* cubic LiNbRuGe (space group F4̄3m, cubic): GAM E_form -0.26 eV atom⁻¹
* beta-Li₃PO₄ (space group Pmn2₁, orthorhombic), -2% uniaxial strain along [100]: TPSSh computed energy gap 7.36 eV; vs measured: unstrained Li3PO4 (Pnma): optical gap = 8.16 eV (single crystal, 293 K, optical absorption edge at K = 100 cm-1)
* Zr2ScNi3 (space group Immm): MACE-MPA-0 (machine-learned potential) V/N 16.5 Å3/atom
* rhombohedral Pb₃Sc₄O₉ (space group R3, rhombohedral): PBEsol computed minimum direct band gap 2.262 eV
* orthorhombic NbSnSi₆C₄Ge₄ (space group Amm2, orthorhombic): r2SCAN DOS within ~0.4 eV of EF 0.335 states/eV per atom
* inverse spinel Mg₂TiO₄ (space group Imma, orthorhombic): HSE06 computed minimum direct band gap 4.385 eV
* NaCl-type NpS, +1.6% biaxial strain in the (001) plane: LDA computed energy gap 0.00 eV
* tetragonal Ti₄AuIn₃ (space group P4/mmm, tetragonal): PBEsol DOS within ~0.2 eV of EF 0.874 states/eV per atom
* tetragonal Ac₂HfN₂Se₂ (space group I4/mmm, tetragonal), on the lattice of Ac2HfN2S2: HSE06 computed minimum direct band gap 1.937 eV, median energy of optical excitations 6.761 eV
* tetragonal CoNiAl (space group I4mm, tetragonal): BEEF-vdW DOS within ~0.2 eV of EF 1.386 states/eV per atom, average band velocity magnitude at EF 1.877 10⁵ m/s, spin polarization around the Fermi energy -65.93 %, largest local spin magnetic moment μ_spin 1.083 μB, magnetocrystalline anisotropy energy (positive for an easy axis) -0.159 meV/atom, magnetocrystalline anisotropy energy density (positive for an easy axis) -2.166 MJ/m³
* BiN2F5 (space group Immm), on the lattice of SbN2F5: HSE06+D3 computed energy gap 4.63 eV
* Zr₂InN MAX phase, +1.6% biaxial strain in the (0001) plane: HSE06 computed energy gap 0.00 eV
* tetragonal Ti₄AgAl₅ (space group P4/mmm, tetragonal), +2.4% uniaxial strain along [001]: SCAN DOS within ~0.2 eV of EF 0.644 states/eV per atom
* NbMoSi2C4 (space group P3m1), P3m1 order with 20% unlike pairs: HSE06 computed energy gap 0.00 eV
* Pt3Co5Pd2 (space group P3m1): EAM (force field) VRH shear modulus G 60.93 GPa, Young's modulus E in the Hill approximation 167.4 GPa, C11 318.1 GPa, C12 201.9 GPa, C13 161.4 GPa, C33 308.4 GPa
* Ti6O (space group P-31c), +2.4% biaxial strain in the (10-10) plane: r2SCAN V/N 15.6 Å3/atom; vs measured: unstrained Ti6O (P-31c): volume = 15.49 Å³/atom (diffraction)